Cu6InSn (P-3m1), 2 + 2 superlattice | GGA-PBEsol | computed band gap 0.00 eV
CsKCAs2 (C2/m), 4 + 4 superlattice | DD-r²SCANH | computed band gap 2.75 eV
Gd4BiSbO4 (P4/mmm), 1/1 superlattice | optB88-vdW+U | computed band gap 0.00 eV
Ca4AgAuO6 (C2/m), 1/1 superlattice | r²SCAN | computed band gap 0.00 eV
Sn2MoWO8 (Imm2), 1 + 1 superlattice | HSE06 | computed band gap 0.82 eV
InAu2Bi (Amm2) | HSE06 | computed band gap 0.00 eV
KNaNbCl2Br4 (C2/m), 2/2 superlattice | r²SCAN | computed band gap 0.00 eV
Cr2B3 (Cmcm) | PBEsol+DMFT | computed band gap 0.00 eV
K2ScInO4 (P-3m1), 1/1 superlattice | DD-RSH-CAM | computed band gap 5.56 eV
HfPdSi (Pnma) | HSE06 | computed band gap 0.00 eV
NbVFe (P4/mmm), 1/1 superlattice | r²SCAN (remark: doubtful) | computed band gap 0.00 eV
CsCu2Cl2I (P21/m) | r²SCAN0 | computed band gap 4.49 eV
Ba2MoWO8 (P2/c), 2 + 2 superlattice | HSE06 | computed band gap 5.75 eV
Ge2AsP (Amm2), 1 + 1 superlattice | WC | computed band gap 0.00 eV
rock-salt lead selenide (Fm-3m) | HSE06 | computed band gap 0.81 eV [experiment: band gap = 0.27 eV (powder, diffuse reflectance)]
V4C2SnGe (P-3m1), 2 + 2 superlattice | HSE06 | computed band gap 0.00 eV